First-principles data

Within LDA, Se1 Te1 W1 (P6̄m2, no. 187) (remark: doubtful: it includes the strain energy of another functional's geometry) is found to have a formation energy of -0.33 eV atom⁻¹.
Mo4 S1 Se1 Te6 (Pm, no. 6) (-1.5% [010] uniaxial strain) was studied in rev-vdW-DF2, where its effective mass of electrons equals 0.53 m₀.
intermetallic IrCo₂Al (Immm, no. 71) was studied in PBEsol, where its average Fermi velocity equals 2.300 10⁵ m/s, its spin polarization around the Fermi energy equals -53.50 % and its largest atomic spin magnetic moment equals 1.537 Bohr magnetons.
Within HSE06, GeSi3 (Cm) is found to have a calculated band-gap energy of 1.01 eV.
Within PBE+D3(BJ), bismuth selenide (Bi₂Se₃) (Pnma, no. 62) (under biaxial strain of -0.8% in the (010) plane) is found to have an E_strained − E_unstrained of 0.711 meV/atom and a mean in-plane normal stress in the tension-positive convention of -0.516 GPa.
barium lead oxide (Ba₃Pb₂O₇) (I4/mmm, no. 139) was studied in LDA (remark: doubtful: it includes the strain energy of another functional's geometry), where its formation energy equals -2.22 eV atom⁻¹.
A two-dimensional crystal of nickel oxide (NiO) (biaxial strain ε∥ = -0.75%) was studied in LDA, where its DOS near EF (about ±0.2 eV) equals 0.777 states/eV per atom, its spin polarization around the Fermi energy equals -32.39 % and its largest atomic spin magnetic moment equals 0.761 Bohr magnetons.
Within LDA, intermetallic Au₂NiSn (Fm3̄m, no. 225) is found to have a DOS near EF (about ±0.2 eV) of 0.541 states/eV per atom and an average Fermi velocity of 6.477 10⁵ m/s.
Within SevenNet-l3i5 (machine-learned potential), Pb2TeSeO6 (Pm) (-3% uniaxial strain along [010]) is found to have a cell volume per atom of 17.4 Å^3/atom.
scandium indium oxide (ScInO₃) (R3c, no. 161) was studied in LDA, where its effective mass of electrons equals 0.40 m₀.
Ge1 Ir1 Pt1 Si1 (Pmn2₁, no. 31) was studied in LAK, where its DOS near EF (about ±0.2 eV) equals 0.125 states/eV per atom.
Within PET-OMAD-S (machine-learned potential), strontium tin sulfide (Sr₂SnS₄) (Ama2, no. 40) (+2% axial strain along [100] at fixed cross-section) is found to have an E_strained − E_unstrained of 1.619 meV/atom and a uniaxial stress (+ tensile, − compressive) of 0.962 GPa.
C3 Hf4 N1 (Pm3̄m, no. 221) was studied in r2SCAN, where its DOS near EF (about ±0.2 eV) equals 0.154 states/eV per atom.
aluminum gallium nitride (AlGaN₂) (P3m1, no. 156) was studied in AM05, where its relative permittivity εr (electronic contribution, averaged over directions) equals 5.175, its static refractive index n(0) averaged over directions equals 2.275 and its extraordinary minus ordinary refractive index equals 0.042. Experimentally, Al0.5Ga0.5N (alloy, P63mc) has an electronic permittivity of 4.4 (film, in the basal plane, infrared ellipsometry).
Within PBEsol, La-123 (Ba₂LaCu₃O₇) (under biaxial strain of -0.8% in the (001) plane) is found to have a unit-cell parameter a of 3.826 angstrom, a lattice parameter b of 3.876 angstrom, a c lattice constant of 11.71 angstrom, a mass density of 6.851 g/cm³, an avg. NN distance rNN of 2.085 angstrom and a minimum first-shell distance around O of 1.855 angstrom. In the lab, Ba2LaCu3O7 (Pmmm) shows a = 3.897, b = 3.934, c = 11.791 Å (X-ray powder diffraction, on the paper's own axes).
Within r2SCAN, Co1 O4 S1 (Cmcm, no. 63) (AFM, alternating (001) planes) (remark: doubtful) is found to have an energy relative to the ferromagnetically initialized state of -8.45 meV per Co atom.